First-principles data

Compound & Symmetry & Case & Theory & Remark & Highest zone-center phonon [cm⁻¹] & experiment \\
\hline
HgMg$_{3}$S$_{4}$ & P$\bar{4}$3m & - & PET-OMAD-S (machine-learned potential) & without LO-TO splitting & 342 & - \\
AlNbO$_{4}$ & Pnc2 & - & PBEsol & without LO-TO splitting & 865 & - \\
Ge$_{3}$NiSe$_{2}$Te$_{2}$ & Cm & at the lattice parameters of SnGe$_{3}$Se$_{2}$Te$_{2}$ & PET-OMat-S (machine-learned potential) & without LO-TO splitting & 216 & - \\
Ga2InAsSb2 & Imm2 & +3% uniaxial strain along [001] & N12 & without LO-TO splitting & 224 & - \\
AlAs$_{4}$Ga$_{5}$P$_{2}$ & R3 & - & PBEsol & without LO-TO splitting & 404 & - \\
Rh3CuNi4 & P4/mmm & on the lattice of Rh3CuAl4 & r²SCAN & without LO-TO splitting & 221 & - \\
Al$_{4}$FeNi$_{3}$ & P4/mmm & +1.2% (100) biaxial strain & EAM (force field) & without LO-TO splitting & 277 & - \\
GeMn$_{3}$Nb$_{2}$ & R$\bar{3}$m & - & PBEsol & without LO-TO splitting & 398 & - \\
Nb9Fe2Ru & C2/m & - & PBEsol & without LO-TO splitting & 272 & - \\
hcp Al & P63/mmc & -1.6% uniaxial strain along [0001] & LDA & without LO-TO splitting & 336 & - \\
Sb3AlSe2S2Te2 & Cm & - & rVV10 & without LO-TO splitting & 310 & - \\
CGe$_{3}$Sn$_{6}$ & R3m & - & r²SCAN & without LO-TO splitting & 532 & - \\
PdSnY$_{2}$ & Amm2 & - & HSE06 & without LO-TO splitting & 187 & - \\
As$_{3}$Ga$_{2}$In$_{2}$Sb & P3m1 & -0.5% (0001) biaxial strain & GFN1-xTB (tight binding) & without LO-TO splitting & 250 & - \\
sulvanite-type Cu$_{3}$Te$_{4}$V & - & - & PBEsol & without LO-TO splitting & 289 & - \\
Mg$_{2}$SeTe & R3m & under biaxial strain of -3.6% in the (0001) plane, other dimensions fixed & r²SCAN & without LO-TO splitting & 333 & - \\
BiS$_{4}$Sb$_{3}$Te$_{2}$ & Cm & +1% [010] uniaxial strain & rVV10 & without LO-TO splitting & 235 & - \\
Mg$_{4}$O$_{5}$Zn & R3m & - & PBEsol & without LO-TO splitting & 655 & - \\
C$_{4}$Si$_{2}$VW & P3m1 & - & HSE06 & without LO-TO splitting & 864 & - \\
BMg$_{3}$N$_{3}$ & P4/mmm & +2.4% [001] uniaxial strain & r²SCAN & without LO-TO splitting & 1756 & - \\
BaAuSeF & P4/nmm & - & SG4 & without LO-TO splitting & 250 & - \\
BaSe$_{3}$ & Cmcm & - & rev-vdW-DF2 & without LO-TO splitting & 252 & - \\
Sc6CoNi3Zn2 & I4mm & +1.6% biaxial strain in the (001) plane, other dimensions held & r²SCAN & without LO-TO splitting & 269 & - \\
BrHISc & R3m & - & LDA & without LO-TO splitting & 1008 & - \\
Hf2SSe3 & P-1 & - & r²SCAN+rVV10 & without LO-TO splitting & 301 & - \\
VNbN2 & Pmm2 & - & PBEsol & without LO-TO splitting & 632 & - \\
MnTe & P63mc & on the lattice of CdTe & PET-OMat-S (machine-learned potential) & without LO-TO splitting & 142 & MnTe (F-43m): highest zone-centre phonon 190 cm⁻¹ (film, 17 K, Raman scattering) \\
CdTe$_{6}$Zn$_{5}$ & Pmm2 & - & r²SCAN & without LO-TO splitting & 189 & - \\
Al$_{2}$Ga$_{2}$N$_{3}$P & P3m1 & - & r²SCAN & without LO-TO splitting & 746 & - \\
GeBi4Te7 & P-3m1 & -2% biaxial strain in the (0001) plane & GFN1-xTB (tight binding) & without LO-TO splitting & 200 & - \\
HgS & R3m & - & r²SCAN & without LO-TO splitting & 272 & HgS (P3121): highest zone-centre phonon 342 cm⁻¹ (Raman and infrared spectroscopy) \\
Al$_{2}$Bi$_{3}$GaH$_{3}$Rb$_{3}$ & R3 & +2% [1$\bar{1}$00] uniaxial strain & HSE06 & without LO-TO splitting & 1605 & - \\